Calculated properties

CaSn2Te3 (P-3m1), +2% (0001) biaxial strain, out-of-plane dimension fixed
functional: hybrid DFT (HSE06)
electron band mass: 0.18 m₀

ordered ZrSi1.25Ge0.75 (Cm)
functional: DFT (r2SCAN)
cell length a: 7.466 Å
unit-cell parameter b: 7.397 Å
cell length c: 7.754 Å
theoretical density: 5.779 g/cm^3
mean nearest-neighbour distance: 2.612 Å
interaxial angle β in the conventional cell: 103.9 degrees

Ag9Pt (Pmmm)
functional: DFT (LDA)
remark: doubtful: it includes the strain energy of another functional's geometry
enthalpy of formation: 0.04 eV/atom

HfV4CN4 (R3m)
functional: MACE-MPA-0 (machine-learned potential)
K_0: 251 GPa

CoNi2Zn (P4/mmm)
functional: PET-OMat-S (machine-learned potential)
lowest Γ-point phonon frequency excluding acoustic modes (imaginary reported as negative): 139.6 cm-1

In2Ga4Te5Se (Cm), (010) in-plane biaxial strain of +1.5%
functional: r²SCAN+D3(BJ)
elastic strain energy: 1.814 meV atom⁻¹
mean in-plane stress σ_∥ (positive = tensile): 0.681 GPa

BeMg3S4 (I-42m), on the lattice of BeCd3S4
functional: PET-OMAD-S (machine-learned potential)
elastic stiffness c44: 32.23 GPa
Poisson's ratio (Voigt–Reuss–Hill average): 0.286
polycrystalline P-wave velocity: 6.346 km s⁻¹
polycrystalline transverse sound velocity: 3.472 km s⁻¹
elastic-constant Debye temperature T_D: 414.4 K

MnMo7 (P4/mmm), (100) in-plane biaxial strain of -0.8%
functional: SevenNet-l3i5 (machine-learned potential)
volume: 15.5 Å^3/atom

C2H3AuClN (P2_1/m)
functional: rev-vdW-DF2
volume: 14.0 Å^3/atom

HfPdFeGa (I-4m2), shear strain of +3.6% between the [001] and [110] directions
functional: hybrid DFT (HSE06)
DOS within ~0.4 eV of E_F: 0.250 states/eV per atom
largest on-site spin moment: 2.763 μ_B

gamma-Ti3O5, [100] axis strained uniaxially by -2.4%
functional: DFT (r2SCAN)
calculated energy gap: 0.00 eV
experiment: unstrained Ti3O5 (C2/m): band gap = 0.3 eV (single crystal, 295 K, onset of optical conductivity from polarized reflectivity)

WCr10 (C2/m), (010) in-plane biaxial strain of -0.5%
functional: DFT (r2SCAN)
volume: 11.7 Å^3/atom